First-principles data

At the r2SCAN+D3(BJ) level, rhombohedral perovskite lanthanum gallate shows a static dielectric constant κ of 29.2. Measurements on LaGaO3 (orthorhombic, Pnma) find a static permittivity of 25 (at 1 MHz). At the r²SCAN level, cubic Rb2CaCdF6 in Fm-3m, No. 225 shows a static dielectric constant κ of 12.2. At the PBEsol level, triclinic ordered Ga2Te1.5Se1.5 in P1, No. 1 (pressure: 4 GPa) (remark: doubtful) shows a static dielectric constant κ of 15.0. According to PBEsol, MgCd2WN4 in I-42m has a static dielectric constant κ of 12.3. At the PBEsol level, orthorhombic ordered Ba0.5Sr0.5O2 in Cmmm, No. 65 (+1% biaxial strain parallel to (100), zero out-of-plane strain) (remark: doubtful: two programs disagree under PBEsol) shows a static dielectric constant κ of 25.1. According to r²SCAN, tetragonal ZnInGaS4 in I-4, No. 82 has a static dielectric constant κ of 9.0. At the r²SCAN level, ThOsH6 in R-3m shows a static dielectric constant κ of 47.3. At the PBEsol level, PbBiO2F in P21/m (+1.5% uniaxial strain along [001], other dimensions held) shows a static dielectric constant κ of 25.9. According to PBEsol, cubic CuBC4N4 (copper(I) tetracyanoborate) in P-43m, No. 215 (-2.4% biaxial strain parallel to (001), zero out-of-plane strain) has a static dielectric constant κ of 3.5. According to r2SCAN+D4, tetragonal Sr2SF2 in I4/mmm, No. 139 has a static dielectric constant κ of 12.0. According to PBEsol, monoclinic K2LaYO4 in P2/m, No. 10 has a static dielectric constant κ of 17.1. At the PBEsol level, InAl2N3 in P3m1 (remark: doubtful) shows a static dielectric constant κ of 10.2. According to PBEsol, InSi3C3N in Pm has a static dielectric constant κ of 11.3. According to PBEsol, triclinic Hg2SiSe3S in P1, No. 1 (remark: doubtful) has a static dielectric constant κ of 16.7. According to r²SCAN, rhombohedral Sb6WO12 in R-3, No. 148 has a static dielectric constant κ of 15.8. At the PBEsol level, tetragonal HfSnSi2O8 in I-4m2, No. 119 shows a static dielectric constant κ of 12.0. At the BLYP level, zinc-blende BP in F-43m (-1% uniaxial strain along [110]) shows a static dielectric constant κ of 8.9. In experiments on unstrained BP (F-43m), the static permittivity is 11. At the r²SCAN level, orthorhombic LaHfNO2 in I212121, No. 24 shows a static dielectric constant κ of 42.9. Measurements on LaHfNO2 (Pnma) find a static permittivity of 30. According to PBEsol, monoclinic CsSnF2Br in Cm, No. 8 (uniaxial strain ε = +0.75% along [010]) has a static dielectric constant κ of 12.9. At the PBEsol level, orthorhombic Be2Cd2SeTe3 in Amm2, No. 38 (remark: doubtful) shows a static dielectric constant κ of 10.9. At the PBEsol level, tetragonal Sr2TeH2 in I4/mmm, No. 139 shows a static dielectric constant κ of 12.9. According to PBEsol, Na2CaGeCl6 in R3 (-2.25% biaxial strain in the (0001) plane, other dimensions held) has a static dielectric constant κ of 10.3. At the PBEsol level, Mg2HgZnTeSe3 in Pmm2 (remark: doubtful) shows a static dielectric constant κ of 11.6. At the PBEsol level, monoclinic TlAsF4 in C2, No. 5 shows a static dielectric constant κ of 13.5.